When Ba2Sr2AsSe2I [P2/m] is calculated with DFT-HSE06, the cell volume per atom is 36.2 Å3/atom.
When VW [Cmme] is calculated with DFT (LDA), the cell volume per atom is 14.0 Å3/atom.
Measurements on Ba2LaNbO6 (C2/m) find a volume of 16.10 Å³/atom (diffraction). When Ba₂LaNbO₆ [C2/m] is calculated with DFT-PBEsol, the cell volume per atom is 15.8 Å3/atom.
When Mg₃Pt₂Au [P4/mmm] (+0.75% biaxial strain in the (110) plane) is calculated with r2SCAN-L, the cell volume per atom is 16.4 Å3/atom.
We ran DFT-r2SCAN on CrB-type yttrium monosilicide and found that its cell volume per atom is 21.7 Å3/atom.
When Cs3RbI4 [Cmmm] is calculated with MS1, the cell volume per atom is 59.1 Å3/atom.
When CuGaW2O6 [R3] (-0.8% biaxial strain in the (0001) plane) is calculated with HISS, the cell volume per atom is 10.3 Å3/atom.
We ran vdW-DF2 on MgTlInZnF₆ [F-43m] and found that its cell volume per atom is 14.9 Å3/atom.
When NaCaAt₃ [P6₃/mmc] (at 1 GPa) is calculated with DFT-r2SCAN, the cell volume per atom is 45.0 Å3/atom.
We ran DFT-PBEsol on chalcopyrite-type zinc silicon diphosphide (+2% biaxial strain in the (100) plane) and found that its cell volume per atom is 19.1 Å3/atom.
In experiments on TiCu (P4/mmm), the volume is 14.08 Å³/atom (diffraction). We ran SOGGA on TiCu [Cmmm] and found that its cell volume per atom is 13.7 Å3/atom.
We ran vdW-DF3-opt2 on NaAgAl₂S₄ [I-4] and found that its cell volume per atom is 21.9 Å3/atom.
We ran DFT-r2SCAN on FeSi-type PtAl and found that its cell volume per atom is 14.5 Å3/atom.
We ran SevenNet-0+D3(BJ) (machine-learned potential) on In2AlP2As [Cm] (at 0.5 GPa) and found that its cell volume per atom is 24.3 Å3/atom.
We ran vdW-DF-cx on PdAuIn2 [P-3m1] and found that its cell volume per atom is 21.0 Å3/atom.
When ordered Ba₀.₇₅Sr₀.₂₅O [Cmmm] is calculated with MS0, the cell volume per atom is 20.3 Å3/atom.